Simulation summary

Formula, Symmetry, Case, Method, Remark, Result, experiment
NiWP, "P-62m, no. 189", -, BEEF-vdW, -, calculated band gap 0.00 eV, -
lithium aluminum selenide(110), "I-42d, no. 122", 6.2 Å slab, r²SCAN, -, electron affinity 3.29 eV, -
Ru12W, "Im-3, no. 204", "Mn_Ru, 1/24 substitution", MACE-MPA-0 (machine-learned potential), -, substitution energy -0.22 eV, -
AuSbS2, P-1, -, HSE12, -, calculated smallest direct gap 2.400 eV, -
LaIrAl, Pnma, "neutral Al vacancy, 24-atom cell", HSE06, -, density of states within about 0.4 eV of the Fermi level 0.502 states/eV per atom, -
AlCo2Ta, "Fm-3m, no. 225", "Sn_Co, 1/16 substitution", PBEsol+DMFT, -, largest lasting moment of a d shell in the paramagnet 0.559 μB; largest instantaneous moment of a d shell 1.463 μB, -
cadmium orthostannate, "Pbam, no. 55", "Br_O (5-fold site), 6.25% Br-doped", r²SCAN, -, calculated widest gap near the Fermi level 0.741 eV; calculated gap between filled and empty levels 0.000 eV, -
ordered PtS1.5Se0.25Te0.25, "P3m1, no. 156", -, rev-vdW-DF2, -, density of states within about 0.4 eV of the Fermi level 0.249 states/eV per atom, -
Co6Nb5Ta2(10-11), "R-3m, no. 166", 12.6 Å slab, r²SCAN, -, mean distance to the nearest neighbour 2.500 Å; distance between the film's outermost nuclei 11.84 Å; shortest distance between two atoms 2.364 Å, -
Sc3SbSe2, "C2/c, no. 15", -, r²SCAN, -, shortest distance between two atoms 2.730 Å, -
ordered Cd0.4Zn0.6S0.2Se0.8, "R3m, no. 160", -, HSE06, -, calculated widest gap near the Fermi level 1.853 eV; calculated gap between filled and empty levels 1.853 eV, -
AgF, P63/mmc, "neutral Ag vacancy, 36-atom cell", r²SCAN+D4, -, calculated widest gap near the Fermi level 0.459 eV; calculated gap between filled and empty levels 0.000 eV, undoped AgF (Fm-3m): band gap 2.8 eV (4.8 K)
ordered Sn0.6Ge0.4Se2, "P-3m1, no. 164", "Pb_Sn (site 2 of 2), 1/9 substitution", r²SCAN+rVV10, -, density of states within about 0.4 eV of the Fermi level 0.326 states/eV per atom, -
Hg2ZnSe2Te, "P1, no. 1", -, r²SCAN, -, density 7.163 g/cm³; mean distance to the nearest neighbour 2.563 Å; lattice constant a 7.131 Å; lattice constant b 7.498 Å; lattice constant c 7.518 Å; mean distance from Hg to its 4 nearest neighbours 2.737 Å, -
FeSrO6I, "P312, no. 149", -, HSE06, not the ground state, volume 13.9 Å³ per atom, -
AlGaAu2Y, "P4/nmm, no. 129", -, r²SCAN+SOC, -, density of states within about 0.4 eV of the Fermi level 0.408 states/eV per atom, -
CoTiGe, "Pnma, no. 62", -, r²SCAN, -, volume 13.6 Å³ per atom, -
strontium zinc oxide(100), "Pna2_1, no. 33", 9.4 Å slab, vdW-DF-cx, -, electron affinity 1.17 eV, -
PtRh2, "P-3m1, no. 164", "Al_Pt, 1/9 substitution", r²SCAN, -, lattice constant a 2.716 Å; lattice constant c 6.659 Å; mean distance from the doped site to its 12 nearest neighbours 2.691 Å; change in volume per atom -0.626 %, -
NiPdF6(11-20), "R-3, no. 148", 4.9 Å slab, HISS, -, electron affinity 6.72 eV, -
SnHoMg(100), "I4/mmm, no. 139", 4.4 Å slab, PET-OMat-S (machine-learned potential), -, surface energy 1.00 J/m², -
Ga3Ca3Si, "P-1, no. 2", -, r²SCAN, -, density of states within about 0.4 eV of the Fermi level 0.462 states/eV per atom, -
AcHgO6I, P312, "neutral F interstitial, 27-atom cell", r²SCAN, doubtful, calculated widest gap near the Fermi level 1.994 eV, -
ordered Ga3.5Al0.5N3P, "Cm, no. 8", "Si_P (next to 1 Al and 3 Ga), 1/4 substitution", PBEsol+D3(BJ), -, calculated gap between filled and empty levels 0.000 eV, -